First-principles data

According to r2SCAN, AgBaF6 (silver barium fluoride) in C2/m, No. 12 has an E_f of -2.25 eV/atom.
According to HSE06, KAgZnO2 (potassium silver zinc oxide) in Cmcm, No. 63 has a mean atomic volume of 16.2 A^3/atom.
According to PBE, Ni12Si7 (nickel silicide) in R-3m, No. 166 has a ρ_calc of 6.35 g/cm³, a formation energy with respect to competing phases of 247 meV atom⁻¹, a cohesion energy of 4.97 eV/atom and a total DOS at the Fermi energy of 0.32 per eV per atom.
At the r2SCAN level, Y2FeCo3 in R-3m shows a ρ_calc of 7.23 g/cm³, a formation energy with respect to competing phases of 61 meV atom⁻¹, a cohesion energy of 4.60 eV/atom and a total DOS at the Fermi energy of 0.55 per eV per atom.
According to DD-r²SCANH with spin-orbit coupling, Pb2Ac2O7 (lead actinium oxide) in Fd-3m, No. 227 has a computed bandgap of 2.29 eV.
At the PBE level, AuIrF8 (gold iridium fluoride) in P-421m, No. 113 shows a highest magnetic moment on any atom of 1.12 μ_B, a magnetisation μ0M of 0.16 T, a magnitude of the spin polarization at the Fermi level of 79 % and a FM stabilisation energy against the most favourable competing order of 0.0 meV per magnetic atom.
At the rev-vdW-DF2 level, tin monoxide in P21/c, No. 14 shows a computed bandgap of 1.50 eV. Measurements on SnO (P4/nmm) find a band gap of 0.7 eV.
At the r2SCAN level, GdB9 (gadolinium boride) in P4/mmm, No. 123 shows a ρ_calc of 4.01 g/cm³, a formation energy with respect to competing phases of 40 meV atom⁻¹, a cohesion energy of 6.28 eV/atom and a total DOS at the Fermi energy of 0.04 per eV per atom.
According to HSE06, CoFeF6 in P21/c has a highest magnetic moment on any atom of 4.11 μ_B, a magnetisation μ0M of 0.00 T and a FM stabilisation energy against the most favourable competing order of -143 meV per magnetic atom.
At the r²SCAN+U level, MgMn3Fe8O16 (magnesium manganese iron oxide) in R3m, No. 160 shows a ρ_calc of 4.83 g/cm³ and a formation energy with respect to competing phases of 4 meV atom⁻¹.
According to r²SCAN+rVV10, Hg2S in Cmcm has a ρ_calc of 9.58 g/cm³, a formation energy with respect to competing phases of 56 meV atom⁻¹ and a cohesion energy of 1.63 eV/atom.
According to PBE, Y3Sc3FePd2 in P-62m has a magnetic moment of 0.03 μB per atom.
According to r²SCAN+U, SrNiWO6 (strontium nickel tungsten oxide) in P312, No. 149 has a mean atomic volume of 13.1 A^3/atom.
According to r²SCAN+rVV10, LiAlSbI7 in P21, No. 4 has a magnetic moment of 0.00 μB per atom.
According to PBE, intermetallic Zr2Rh3Sn3 in P63/mcm, No. 193 has a magnetic moment of 0.00 μB per atom.
At the r²SCAN+U+rVV10 level, cobalt pyroborate in P-1, No. 2 shows a highest magnetic moment on any atom of 2.61 μ_B, a magnetisation μ0M of 0.00 T and a FM stabilisation energy against the most favourable competing order of -4 meV per magnetic atom.
According to r²SCAN+D4, P4Se3S in Cmc21 has a computed minimum direct band gap of 1.95 eV.
According to r2SCAN, Zr2Ir in Fd-3m has a ρ_calc of 10.20 g/cm³, a formation energy with respect to competing phases of 71 meV atom⁻¹, a cohesion energy of 6.86 eV/atom and a total DOS at the Fermi energy of 1.03 per eV per atom.
According to r²SCAN+U, SrTi2O4 (strontium titanium oxide) in Cmcm, No. 63 has a magnetic moment of 0.00 μB per atom.
At the spin-polarised G₀W₀@r²SCAN (with PBEsol+U's spin-orbit coupling added) level, chromium antimonate in Cmmm, No. 65 (start: r²SCAN) shows a spin–orbit-corrected G₀W₀(r²SCAN) bandgap of 2.67 eV, a CBM spin splitting (G0W0+SOC, r²SCAN starting point) of 0.00 eV and an energy of the lowest unoccupied d level above the conduction band minimum (G0W0 on r2SCAN, with SOC) of 0.02 eV.
At the r2SCAN level, Cs2NaLaP2 (cesium sodium lanthanum phosphide) in P-4m2, No. 115 shows a magnetic moment of 0.00 μB per atom.
At the r2SCAN level, TiVCoB2 (titanium vanadium cobalt boride) in Cmmm, No. 65 shows a bulk modulus of 233 GPa.
At the PBE level, Ba3Gd4O9 (barium gadolinium oxide) in R3, No. 146 shows a mean atomic volume of 18.0 A^3/atom.
According to r2SCAN, Li3ScIrO6 in C2 has a mean atomic volume of 10.3 A^3/atom.
At the HSE06 level, barium tellurite in R3m, No. 160 shows a computed bandgap of 2.85 eV. Measurements on BaTeO3 (P21/m) find a band gap of 3.7 eV (powder, diffuse reflectance).
According to AFQMC on cohesion (with the RPA's size correction), magnesium hydroxyfluoride in Pnma, No. 62 has an AFQMC atomization energy per atom of 4.54 eV/atom and a relative correlation contribution to the cohesive energy of 27 %.
At the r²SCAN+rVV10 level, CsPbF3 in R-3c shows a magnetic moment of 0.00 μB per atom.
According to r2SCAN, BeGeV2O8 in P-4, No. 81 has a ρ_calc of 2.53 g/cm³, a formation energy with respect to competing phases of 44 meV atom⁻¹ and a cohesion energy of 5.67 eV/atom.
At the r2SCAN level, CdScCrO4 (cadmium scandium chromium oxide) in P-4m2, No. 115 shows an E_f of -2.61 eV/atom.
According to HSEsol, NaAl4As3Te2 in Amm2, No. 38 has a computed minimum direct band gap of 1.44 eV, a ρ_calc of 3.97 g/cm³ and a formation energy with respect to competing phases of 28 meV atom⁻¹.
According to r²SCAN+U, MnClF in Pmn21, No. 31 has a ρ_calc of 3.57 g/cm³ and a formation energy with respect to competing phases of 54 meV atom⁻¹.
According to r2SCAN, CeOF2 in P21/c has a ρ_calc of 6.30 g/cm³, a formation energy with respect to competing phases of 17 meV atom⁻¹ and a cohesion energy of 6.02 eV/atom.